Computed values

compound	space group	system	theory	volume [Å³/atom]	measured
powellite (calcium molybdate)	-	+0.8% biaxial strain in the (100) plane	hybrid DFT (HSE06)	13	unstrained CaMoO4 (I41/a): volume = 12.98 Å³/atom (diffraction)
Co2Pd3Fe	Pmm2	-0.5% uniaxial strain along [001]	MACE-MPA-0 (machine-learned potential)	14	-
Ca2Au2Ga3Al	Cm	at 2 GPa	SevenNet-0 (machine-learned potential)	20	-
TaNi6Cd	P4/mmm	-3% biaxial strain in the (001) plane	SevenNet-l3i5 (machine-learned potential)	12	-
Ti2Ag	I4/mmm	-	mBEEF	17	-
niobium arsenide	I4_1md	-	rev-vdW-DF2	18	volume = 17.39 Å³/atom (diffraction)
SbPTe3	C2/m	-	rev-vdW-DF2	30	-
Mg4Zn3O7	R-3m	-1% biaxial strain in the (0001) plane	DFT-PBEsol	9	-
CaMgZnSi2	I-4m2	-	DFT-PBEsol	19	-
Hf2MoWO10	Pm	-0.5% biaxial strain in the (001) plane	DFT-PBEsol	13	-
Zr5Se6Te4	P-3m1	-0.5% biaxial strain in the (0001) plane	r²SCAN+rVV10	28	-
MgCdSn4O6	Pm	+1% biaxial strain in the (001) plane	rev-vdW-DF2	18	-
Nb5Cr	Cmmm	+2% biaxial strain in the (001) plane	DFT-PBEsol	17	-
La3YAl2O9	P3m1	-	DFT (r2SCAN)	14	-
C	C2/m	+1% uniaxial strain along [100]	DFT-PBEsol	6	unstrained C (Fd-3m): volume = 5.67 Å³/atom (293 K, diffraction)
In3AlP3As	P3m1	-	DFT (r2SCAN)	25	-
Zn4S2SeTe	P3m1	+2% uniaxial strain along [0001]	DFT-PBEsol	22	-
Xe	Im-3m	at 1.5 GPa	r²SCAN+D3(BJ)	50	-
SrCuGa	P6_3/mmc	-	hybrid DFT (HSE06)	25	-
Cs2ZrClBr5	I4mm	-	DFT (r2SCAN)	36	-
tungsten mononitride	F-43m	-	MACE-MPA-0 (machine-learned potential)	12	WN (P-6m2): volume = 10.23 Å³/atom (diffraction)
Rb4NaAgLi2Te4	I-42m	-	WC	33	-
MnFe2Si	P4/mmm	-	DFT-PBEsol	11	MnFe2Si (Fm-3m): volume = 10.92 Å³/atom (diffraction)
Mo4Mn5CrNi2	C2/m	-	DFT (LDA)	12	-